Simulation summary

Formula; Symmetry; Case; Method; Remark; Magnetization M [μB per atom]; expt.
tetragonal KCo2Se2; #139; pressure: 1.5 GPa; PBE; -; 0.40; -
tetragonal Mn4PtNi5; #123; -; r2SCAN; -; 1.94; -
rhombohedral CaMn4O8; #166; -; PW91; -; 0.77; -
orthorhombic PdFeCoNi; #25; -; vdW-DF-cx; -; 1.34; Fe0.25Co0.25Ni0.25Pd0.25 (alloy, Fm-3m): saturation moment per atom 1.478 μB (magnetization isotherm at 50 K)
monoclinic Fe4PtNi5; #10; -3% (100) biaxial strain; PBE; -; 1.40; -
orthorhombic CrNbSe4; #65; -; r2SCAN; -; 0.48; -
trigonal PtCo2Ni; #156; -; PBEsol; doubtful; 1.13; -
rhombohedral CuVSe2; #166; lattice fixed to that of NaVSe2; PBEsol; -; 0.50; -
L12 Ni3Pd; #221; ferromagnetically ordered; PBE; -; 0.62; Ni0.75Pd0.25 (alloy, Fm-3m): saturation moment per atom 0.59 μB
orthorhombic CuCrSnS4; #74; +4.5% shear, axes [100] and [001]; PBEsol; -; 0.00; -
PbGeMo2Te6; R3; +3% biaxial strain in the (0001) plane; LDA; -; 0.38; -
orthorhombic Ti2NbVS8; #47; +4.5% shear, axes [010] and [100]; SCAN; -; 0.13; -
NiCoPt6; P4mm; -; PBEsol; not the ground state; 0.00; -
tetragonal Co4Al3B2; #123; -; PBE; -; 0.19; -
orthorhombic MgCo3O4; #38; -; PBEsol; not the ground state; 1.11; -
orthorhombic Mn2Ni2N; #65; -; PBE; -; 1.24; -
layered Li2MnO3; -; -; HSE06; -; 0.00; -
BaCaCr2O6; P4/mmm; -; r2SCAN; not the ground state; 0.40; -
L12 NiPt3; Pm-3m; -; r2SCAN; "not the ground state; doubtful"; 0.44; -
TaVO4; P-421m; spins ferromagnetic; LDA; -; 0.33; -
tetragonal LaMn2F8; #121; -; PBE+U; -; 0.82; -
tetragonal LaCo2As2; #139; +3% (001) biaxial strain; PBEsol; -; 0.35; unstrained LaCo2As2 (I4/mmm): saturation moment per atom 0.2 μB (single crystal, 2 K, magnetization against field)
cubic Ba2NdPaO6; #225; -; HSE06; -; 0.30; -
trigonal ordered VS0.5Se1.5; #156; -1% (0001) biaxial strain; PBE+D3(BJ); -; 0.27; -